Calculations on delafossite AgAlO2 (R-3m) (+4.5% shear strain between [0001] and [11-20]) with r2SCAN (remark: without LO-TO splitting) yield a highest phonon wavenumber at q = 0 (without LO–TO splitting) of 711 1/cm. As measured, unstrained AgAlO2 (3-layer polytype, R-3m) has a highest zone-centre phonon of 711 cm⁻¹ (powder, Raman).

Calculations on Ca₂MgVO₄ (No. 65) with PBEsol (remark: not the ground state) yield a magnetic moment per atom of 0.38 μB per atom.

With PBEsol, we obtain for HgZn₄SSe₄ (No. 119) a lowest zone-centre optic mode frequency (negative when imaginary) of 24.61 1/cm.

Calculations on Ga2Al2PSb3 (Cm) with DD-r2SCANH yield a theoretical direct gap E_g,dir of 1.170 eV.

With HISS, we obtain for Cd₂Zn₃S₄Te (No. 160) a theoretical energy band gap of 0.77 eV.

Calculations on monoclinic BaBiO3 (C2/m) with r2SCAN yield an atomic volume of 16.6 Å³/atom. In experiments on it, the volume is 16.35 Å³/atom (diffraction).

Calculations on Mn₂CoGe (No. 216) (-0.75% uniaxial strain along [001]) with PBEsol (remark: doubtful) yield a magnetic moment per atom of 0.75 μB per atom. As measured, unstrained Mn2CoGe (F-43m) has a saturation moment per atom of 0.7475 μB (polycrystal, 5 K, SQUID).

With PBEsol, we obtain for Ba₃Ti₂O₇ (No. 42) (-2.25% uniaxial strain along [010]) a static dielectric constant κ of 37.5.

Calculations on LaCuSe₂ (No. 51) (on the lattice of LaCuS2) with r2SCAN yield a lowest zone-centre optic mode frequency (negative when imaginary) of 12.60 1/cm.

Calculations on SrMgAu2 (P4/mmm) with r2SCAN yield a formation energy per atom of -0.65 eV/atom.

With GFN1-xTB (tight binding), we obtain for ordered Sn₀.₅Ge₃.₅C (No. 119) (-1% biaxial strain in the (100) plane) an atomic volume of 20.0 Å³/atom.

With PBEsol+D3(BJ), we obtain for BrF5 (Cmc21) (at 4.5 GPa) an atomic volume of 11.9 Å³/atom.

Calculations on HfZr2Rh6Ga3 (Immm) (at 7.5 GPa) with PBEsol yield an atomic volume of 14.7 Å³/atom.

With LDA, we obtain for Na₂Pt (No. 225) an atomic volume of 23.8 Å³/atom.

With r2SCAN, we obtain for Mg₂ZnO₃ (No. 129) (+1.5% uniaxial strain along [100]) a lattice parameter c of 12.62 Å, a theoretical density of 4.715 g/cm^3, an average distance from each atom to its closest neighbor of 2.091 Å, a smallest first-neighbour distance of magnesium of 2.078 Å, a maximum distance from Mg to its first-shell neighbors of 2.127 Å and an average transverse strain of -0.328 %.

Calculations on Ti3S2O4 (C2/m) with vdW-DF2 (remark: doubtful: the cell and its end members may not have kept one structure) yield a ΔH_mix relative to TiS₂ (P-3m1) and TiO₂ (P-3m1) of 8.476 meV per atom.

Calculations on LiAuMoO₄ (No. 82) with PBEsol yield a lowest zone-centre optic mode frequency (negative when imaginary) of -74.70 1/cm, an average high-frequency dielectric constant of 4.746, a mean long-wavelength refractive index of 2.179 and a signed birefringence (n_ε − n_ω) of 0.235.

With vdW-DF2, we obtain for Zn₆ZrO₈ (No. 225) a theoretical energy band gap of 0.87 eV.

With HSE06, we obtain for PdB (No. 63) a mean density of states in a window of roughly ±0.2 eV centred on E_F of 0.270 states/eV per atom and an average band velocity magnitude at E_F of 7.559 10⁵ m/s.

With HSE06, we obtain for MgAs₂O₆ (No. 162) (-0.8% uniaxial strain along [11-20]) an atomic volume of 9.9 Å³/atom.

With r2SCAN, we obtain for Be₃Zn₂S₃Se₂ (No. 160) a static dielectric constant κ of 8.4.

Calculations on IrCo2Ga3 (P4/mmm) with HSE03 (remark: doubtful) yield an atomic volume of 12.8 Å³/atom.

Calculations on BaPbBiTaO6 (Cm) with SCAN+rVV10 yield an atomic volume of 15.4 Å³/atom.

Calculations on Al₅NP₃As (No. 44) with PET-OMAD-S (machine-learned potential) yield a lowest zone-centre optic mode frequency (negative when imaginary) of 79.82 1/cm, a mean phonon thermal conductivity κ_ph at a temperature of 300 K of 18.28 W m-1 K-1 and an average lattice thermal conductivity of the isotopically pure crystal at 300 K of 18.28 W m-1 K-1.

With PBEsol+SOC, we obtain for FeF₄ (No. 65) (remark: not the ground state) a magnetic moment per atom of 0.00 μB per atom.

Calculations on CsYSTe (No. 160) with WC yield a hole effective mass m_h* harmonically averaged over directions of 0.385 mₑ.

Calculations on LaNiAl (No. 129) with PBEsol yield a mean density of states in a window of roughly ±0.2 eV centred on E_F of 0.672 states/eV per atom, an intraband plasma frequency ω_p (isotropic average) of 3.936 eV, a Drude ħω_p (ab-plane component) of 3.835 eV, a Drude plasma energy ħω_p along the c axis of 4.129 eV, a mean ρ_0 × λ over crystal directions of 14.23 10⁻¹⁶ Ω m² and a bulk resistivity × MFP, basal plane of 14.17 10⁻¹⁶ Ω m².

Calculations on V₂SiSb₃ (No. 115) with r2SCAN yield an electrical resistivity at 300 K of 82.9 μΩ cm.

With PBEsol, we obtain for Li₂AgPSeS₃ (No. 8) a static dielectric constant κ of 8.3.

With PBEsol, we obtain for Ta₄FeCo (No. 97) (+4.5% shear strain between [110] and [001]) a lowest zone-centre optic mode frequency (negative when imaginary) of 91.97 1/cm.

With r2SCAN, we obtain for Ta₂Nb₇ (No. 12) (+2% biaxial strain in the (100) plane) a lowest zone-centre optic mode frequency (negative when imaginary) of 56.12 1/cm.

Calculations on LaYGaZn (F-43m) (on the lattice of LaYGaAl) with HSE12 yield a mean density of states in a window of roughly ±0.2 eV centred on E_F of 0.473 states/eV per atom and an average band velocity magnitude at E_F of 4.876 10⁵ m/s.